Simulation summary

- ordered In₀.₄Ga₀.₆As (Imm2, no. 44): GFN1-xTB (tight binding) lowest Γ-point phonon frequency excluding acoustic modes (imaginary reported as negative) 19.64 1/cm
- Al₄O₇Sr (C2/c, no. 15): GGA-PBEsol V/N 13 Å³/atom; vs measured: volume 13.03 Å³/atom (diffraction)
- K₂Se₄TaTl (I4̄2m, no. 121), -3.6% biaxial strain in the (001) plane: GGA-PBEsol V/N 29 Å³/atom
- AuPS₂ (Cm, no. 8), +2.4% uniaxial strain along [001], other dimensions held: DD-RSH-CAM+SOC calculated Eg (direct) 1.080 eV
- Al₂Ga₂InP₃Sb₂ (Cm, no. 8): MACE-MPA-0 (machine-learned potential) GH 30.21 GPa, VRH Young's modulus 78.50 GPa, maximum phonon frequency at Γ (simulation cell) 393.5 1/cm, excess enthalpy over a mechanical mixture of Imm2 Ga₃Al₂P₃Sb₂ and Imm2 In₃Al₂P₃Sb₂ 10.05 meV per atom, Hill-averaged Poisson ratio 0.299, theoretical Vickers hardness (Hv, empirical model) 4.562 GPa
- 312 MAX phase C₂GeTi₃, -0.8% biaxial strain in the (0001) plane: GGA-PBEsol electron-phonon resistivity at 300 K 15 μΩ cm; vs measured: unstrained C2GeTi3 (MAX phase, P63/mmc): resistivity 28 μΩ cm (300 K, residual resistivity ratio 5.6)
- Mg₃Si₂ (P4/mbm, no. 127): GGA-PBEsol (remark: without LO-TO splitting) highest-frequency Γ mode without LO–TO splitting 418 1/cm
- YAgCuIn (Imm2): r2SCAN meta-GGA V/N 20 Å³/atom
- AlCCo₂Fe (P4/mmm, no. 123), +1% biaxial strain in the (100) plane: GGA-PBEsol lowest Γ-point phonon frequency excluding acoustic modes (imaginary reported as negative) 173.7 1/cm
- Rh₃Zn (Pm3̄m, no. 221): MACE-MPA-0 (machine-learned potential) V/N 14 Å³/atom
- Al₂NP (R3m, no. 160), -4.5% biaxial strain in the (0001) plane, other dimensions held: r2SCAN meta-GGA strain energy per atom 57.54 meV per atom, average in-plane normal stress (+ tensile, − compressive) -14.24 GPa
- Ru₃Ta₅ (Cmmm, no. 65): HSE06 hybrid DFT (remark: without LO-TO splitting) highest-frequency Γ mode without LO–TO splitting 231 1/cm
- AuBiMg (R3̄m, no. 166): GGA-PBEsol lowest Γ-point phonon frequency excluding acoustic modes (imaginary reported as negative) 40.53 1/cm
- B3As2Sb (Imm2), -2.4% biaxial strain in the (010) plane: GGA-PBEsol (remark: doubtful) ε(0) 11
- YHfB4 (P6/mmm): DFT-LDA average DOS within approximately ±0.2 eV of the Fermi level 0.221 states/eV per atom
- Al₃CuNiPdY₃ (P6̄, no. 174): MS2 (remark: doubtful: it includes the strain energy of another functional's geometry) E_form -0.6 eV atom⁻¹
- Hf₂N₄Si (P3̄m1, no. 164), on the lattice of Hf2CN4: WC average DOS within approximately ±0.2 eV of the Fermi level 0.109 states/eV per atom
- Al₃As₂Sb (I4̄m2, no. 119): GGA-PBEsol E_form -0.3 eV atom⁻¹
- GeZn₂ (Fm3̄m, no. 225): GGA-PBEsol bulk modulus B 73 GPa
- Hg₂MgS₅Zn₂ (Imm2, no. 44): HSE06 hybrid DFT calculated Eg (direct) 1.702 eV
- L12 Ag₃In, +1% uniaxial strain along [111], other dimensions held: HISS (remark: doubtful: the k-mesh, or the interpolation on it, may be too coarse) strain energy per atom 0.903 meV per atom, σ_uniaxial (tensile > 0) 1.486 GPa
- AsB₃N₂ (R32, no. 155): rev-vdW-DF2 harmonic mean of the directional hole effective masses 1.060 m0, GH 35.75 GPa, VRH Young's modulus 88.47 GPa, elastic constant C11 321.9 GPa, elastic constant C12 46.80 GPa
- BrGaSe (P2₁/m, no. 11), on the lattice of GaSeCl: HSE06+D3 (remark: without LO-TO splitting) highest-frequency Γ mode without LO–TO splitting 338 1/cm
- CN₃Nb₂W₂ (Pmm2, no. 25): PET-OMAD-S (machine-learned potential) (remark: without LO-TO splitting) highest-frequency Γ mode without LO–TO splitting 639 1/cm
- ordered V₃W₀.₅Mo₀.₅ (Amm2, no. 38): GGA-PBEsol V/N 14 Å³/atom
- InS₂Sc (R3m, no. 160): SG4 GH 30.50 GPa, VRH Young's modulus 76.57 GPa, elastic constant C11 92.27 GPa, elastic constant C12 28.24 GPa, elastic constant C13 27.87 GPa, elastic constant C33 119.4 GPa
- YAlO3 (Pnma), -0.8% biaxial strain in the (001) plane: HISS calculated bandgap 8.2 eV
- Rb2ZrClBr5 (I4mm): mBEEF (remark: doubtful) harmonic mean of the directional hole effective masses 1.392 m0
- AsBa₄BrCl₄ (Cm, no. 8): HSE06 hybrid DFT density 3.736 g/cm3, average nearest-neighbour interatomic distance 3.149 angstrom, lattice parameter a 19.65 angstrom, b 4.814 angstrom, unit-cell edge length c 8.694 angstrom, conventional-cell β 113.9 °
- Al₂CFe₂La₂ (C2/m, no. 12), +1.6% biaxial strain in the (001) plane: HSE12s calculated bandgap 0.0 eV
- GaMn₄Pb₄Zn₃ (Amm2, no. 38): GGA-PBEsol (remark: not the ground state) V/N 18 Å³/atom
- LiGdPtGe2 (I-4m2): HSE06 hybrid DFT average DOS within approximately ±0.2 eV of the Fermi level 0.280 states/eV per atom, spin polarisation near the Fermi level -11.76 %, maximum spin magnetic moment on a single atom 7.129 μB